Computed values

compound, space group, case, functional, remark, result, experimental value
LiBS2, R3m, at 8 GPa, GW (G0W0 from PBE), -, calculated band gap 1.89 eV, -
ordered Sn0.25Ge0.25Si0.5O2, Imm2, -2% biaxial strain in the (010) plane, DFT-PBEsol, -, harmonic average of the effective mass of holes over crystal directions 1.330 m_e; ⟨σ_∥⟩ (tension positive) -15.54 GPa, -
ordered In4Sn0.5Si0.5O8, P-1, at 6 GPa, TPSS, doubtful, harmonic average of the effective mass of holes over crystal directions 8.143 m_e, -
L12 Pt3In, -, +1.6% biaxial strain in the (111) plane, DFT-r2SCAN, doubtful: it includes the strain energy of another functional's geometry, total energy per atom referenced to zero strain 1.192 meV/atom, -
zinc-blende CdS, F-43m, +1.5% uniaxial strain along [111], DFT-PBE, -, atomic volume 26.0 A^3/atom, unstrained CdS (F-43m): volume 24.81 Å³/atom (diffraction)
CdPbSe2, P4mm, at 2 GPa, r²SCAN+rVV10, -, atomic volume 26.0 A^3/atom, -
CoAl4, C2/m, at 10 GPa, rev-vdW-DF2, -, density of states within about 0.2 eV of the Fermi energy 0.401 states/eV per atom, -
ordered PbZr0.5Ti0.5O3, Pmm2, -2% uniaxial strain along [001], DFT-PBE, doubtful, harmonic average of the effective mass of holes over crystal directions 0.570 m_e, -
ordered Zr0.5Ti0.5VSi2, Pmmm, -, PET-MAD-S 1.6 (machine-learned potential), without LO-TO splitting, highest phonon wavenumber at q = 0 (without LO–TO splitting) 372 cm^-1, -
BaSnO3, Imma, +0.8% uniaxial strain along [001], DFT-PBEsol, -, "calculated direct gap E_g,dir 0.856 eV", "unstrained BaSnO3 (cubic perovskite, Pm-3m): smallest direct gap 3.57 eV (single crystal, 300 K, STEM-EELS)"
In2NP, P-6m2, -, r²SCAN+D3(BJ), -, atomic volume 21.0 A^3/atom, -
ordered In0.5Ga0.5S0.5Se0.5, -, "atomically thin sheet, +1.2% uniaxial strain in its plane, at right angles to a shortest lattice vector", DFT-r2SCAN, -, ionisation energy 6.29 eV, -
CdZnCl2Br2, Cm, +1% biaxial strain in the (100) plane, PET-MAD-S 1.6+D3(BJ) (machine-learned potential), -, total energy per atom referenced to zero strain 1.238 meV/atom; ⟨σ_∥⟩ (tension positive) 0.793 GPa, -
VPdGe, P4/nmm, -, DFT-r2SCAN, -, atomic volume 14.9 A^3/atom, -
CdZnSe2, P3m1, -, rev-vdW-DF2, without LO-TO splitting, highest phonon wavenumber at q = 0 (without LO–TO splitting) 196 cm^-1, -
PbBiFeTiO6, Imm2, -, LAK, -, total magnetic moment per atom 0.50 Bohr magnetons per atom, -
InY2AlN4, P3m1, -1% biaxial strain in the (0001) plane, HSE06@PBE, -, "calculated direct gap E_g,dir 2.130 eV", -
HfZrTiN3, P-3m1, P-3m1 order with 33% unlike pairs, DFT-PBEsol, -, density of states within about 0.4 eV of the Fermi energy 0.335 states/eV per atom; relative energy E_rel (reference: P3m1 ordering) 0.736 meV/atom, -
L12 PtAu3, -, -1% uniaxial strain along [111], EAM (force field), -, atomic volume 17.2 A^3/atom, -
GaInAl2N4, P4/mmm, -, revPBE, -, "calculated direct gap E_g,dir 2.423 eV", -
Mg2HfSiO6, R3, -, PBEsol0, -, "calculated direct gap E_g,dir 7.286 eV", -
In6AlAs7, Cm, -0.8% uniaxial strain along [100], DFT-PBEsol, -, atomic volume 27.3 A^3/atom, -
KLiBi2O6, R32, -2% uniaxial strain along [1-100], DFT-PBEsol, -, total energy per atom referenced to zero strain 2.494 meV/atom; uniaxial tensile stress (negative in compression) -2.754 GPa, -
TiMoCN, P3m1, -0.5% uniaxial strain along [0001], DFT-PBE, -, atomic volume 10.3 A^3/atom, -
Cu2GaVSe4, I-4, on the lattice of Cu2GaAlSe4, DFT-PBE, -, total magnetic moment per atom 0.25 Bohr magnetons per atom, -
In5AlN3As3, Cm, +0.75% uniaxial strain along [010], DFT-PBE, -, first-shell Al bond distance (max.) 1.931 angstrom; avg. transverse strain ε_T -0.231 %, -
Ag3NO4, P-43n, -, DFT-PBEsol, -, softest optical mode frequency at q = 0 (negative if unstable) -60.82 cm^-1, -
Mo3VS7Se, Cm, at 4 GPa, PBE+D3(BJ), -, lattice parameter a 23.69 angstrom; unit-cell parameter b 3.128 angstrom; c-axis length 5.418 angstrom; density 5.455 g/cm3; avg. NN distance r_NN 2.368 angstrom; shortest Se–X distance (X in the first shell) 2.447 angstrom, -
ZnSnO2, P4mm, -, rev-vdW-DF2, -, electron effective mass 0.38 m_e, -
Au10CdSn, C2, -1.5% biaxial strain in the (001) plane, DFT-PBE, -, calculated band gap 0.00 eV, -
CdHgSTe, P4/mmm, -, DFT-PBEsol, -, lattice parameter a 4.044 angstrom; c-axis length 5.841 angstrom; density 8.218 g/cm3; avg. NN distance r_NN 2.859 angstrom; shortest Hg–X distance (X in the first shell) 2.859 angstrom; first-shell Hg bond distance (max.) 2.921 angstrom, -
Hf3GeO8, P-4m2, on the lattice of Hf3ZrO8, DFT-PBEsol, -, softest optical mode frequency at q = 0 (negative if unstable) -167.6 cm^-1, -